DFT results

NaHg in R-3m, at 4 GPa; PET-OMat-S (machine-learned potential); volume: 23.7 Å³/atom [observed: NaHg (Cmcm) at ambient pressure: volume 25.26 Å³/atom (diffraction)]
CsCl-type YbZn; rVV10; volume: 22.9 Å³/atom [observed: volume 23.90 Å³/atom (diffraction)]
LaLuAl2O6 in P4/mmm, at 12 GPa; r2SCAN; volume: 9.8 Å³/atom
ruthenium cobalt aluminum carbide (RuCo2AlC) in P4/mmm, no. 123; PBEsol; volume: 10.9 Å³/atom
manganese cobalt indium nitride (Mn2CoInN) in P4/mmm, no. 123, -2% biaxial strain in the (001) plane; PET-OMat-S (machine-learned potential); volume: 11.4 Å³/atom
Mn2Fe2PtNi3 intermetallic in C2/m, no. 12; PBEsol; volume: 11.6 Å³/atom
Pd2Au8InSn intermetallic in P-1, no. 2; PBEsol; volume: 17.2 Å³/atom
Sc8Cd3Ag intermetallic in C2/m, no. 12; PET-OMAD-S (machine-learned potential); volume: 21.8 Å³/atom